compound  space group  system  functional  remark  result  expt.
Al3GaSc2  R-3m  -  DFT (r2SCAN)  -  volume 18 Å³/atom  -
Mg8SSe7  P3m1  (0001)-plane biaxial strain: -3%  hybrid DFT (HSE06)  -  calculated smallest direct gap 3.663 eV; hole mass (harmonic mean over directions) 0.712 m_e; energy relative to the unstrained cell 13.14 meV/atom; mean in-plane stress, positive in tension -2.792 GPa  -
C4H5F3O3  P-1  at p = 4.5 GPa  r2SCAN+D4  -  calculated band gap 5.3 eV  -
Ru3NbO8  C2/m  -  PET-MAD-S 1.6 (machine-learned potential)  -  volume 11 Å³/atom  -
SnNi5  P-62m  -  RPA@PBEsol  doubtful: it includes the strain energy of another functional's geometry  formation energy -0.1 eV/atom  -
AuFe2Ta3  P4/mmm  -  hybrid DFT (HSE06)  doubtful: a missing or small moment may come from starting with too little spin, or none  formation energy 0.3 eV/atom  -
H4MnNBr3  P6_3  -  DFT (r2SCAN)  not the ground state  volume 18 Å³/atom  -
LaAu2Hg2  I4/mmm  -  MACE-MPA-0 (machine-learned potential)  -  lowest optical phonon at the zone centre (negative if imaginary) 30.33 cm⁻¹  -
PbCu2S2Te  Imm2  at p = 1.5 GPa  DFT (r2SCAN)  doubtful: it relaxed to a cell whose proportions differ from the given one's by over 8%  calculated band gap 0.0 eV  -
NiTa4  Fmmm  -  DFT-PBEsol  -  calculated band gap 0.0 eV  -
Ba2LuBiO6  Fm-3m  -  PBEsol+D3(BJ)  -  calculated smallest direct gap 1.546 eV  -
Cr2GaNaO8  C2/m  (100)-plane biaxial strain: +2.4%  PET-MAD-S 1.6+D3(BJ) (machine-learned potential)  -  energy relative to the unstrained cell 5.557 meV/atom; mean in-plane stress, positive in tension 2.786 GPa  -
Ga3La4  R-3  -  DFT (r2SCAN)  -  density 6.485 g/cm³; mean distance to the nearest neighbour 3.190 Å; lattice constant a 14.12 Å; lattice constant c 6.806 Å; mean distance from the Ga site to its 14 nearest neighbours 3.588 Å  -
BaSrPBr  R3m  -  N12  -  volume 34 Å³/atom  -
AlNb3N2  P6_3/mmc  -3% biaxial strain parallel to (0001), zero out-of-plane strain  DFT (r2SCAN)  -  mean distance to the nearest neighbour 2.260 Å; shortest distance from Nb to its first shell of neighbours 2.153 Å; longest distance from Nb to its first shell of neighbours 2.180 Å  -
InCuIrTa  F-43m  -  DFT-PBEsol  -  formation energy -0.2 eV/atom  -
AgLiC2  P-6m2  (0001)-plane biaxial strain: -3%  hybrid DFT (HSE06)  -  calculated band gap 2.2 eV  -
Ag2SiS3  P21/c  -  DFT-PBEsol  -  volume 20 Å³/atom  -
LuCuO3  Pbcm  +0.75% shear strain between [010] and [001]  hybrid DFT (HSE06)  -  onset of strong absorption (10 per μm) 2.860 eV; reflectance at 589 nm 22.19 %; refractive index at 589 nm 2.781; extinction coefficient at 589 nm 0.000; refractive index at 193 nm 1.545; extinction coefficient at 193 nm 0.530  -
VO2  C2/m  -  MACE-MPA-0 (machine-learned potential)  -  volume 11 Å³/atom  VO2 (P21/c): volume 9.84 Å³/atom (diffraction)
RbCsBr2F4  R-3m  -  DFT (LDA)  doubtful: it relaxed to a cell whose proportions differ from the given one's by over 8%  lowest optical phonon at the zone centre (negative if imaginary) 76.93 cm⁻¹  -
Fr2AgF6  Fm-3m  -  DFT-PBEsol  doubtful: the average over energy may be far from the value at the Fermi level itself, and can even change the other way  density of states within about 0.2 eV of the Fermi level 1.130 states/eV per atom  -
BiLiCs2Cl6  Fm-3m  -  hybrid DFT (HSE06)  -  Poisson's ratio (Hill average) 0.296; longitudinal speed of sound in a polycrystal 2.914 km/s; transverse speed of sound in a polycrystal 1.569 km/s; elastic Debye temperature 167.3 K  -
cubic double perovskite TaAlSr2O6  -  -1% uniaxial deformation along [110]  DFT (r2SCAN)  -  onset of strong absorption (10 per μm) 4.871 eV; reflectance at 589 nm 12.63 %; refractive index at 589 nm 2.103; extinction coefficient at 589 nm 0.000; refractive index at 193 nm 1.639; extinction coefficient at 193 nm 0.842  -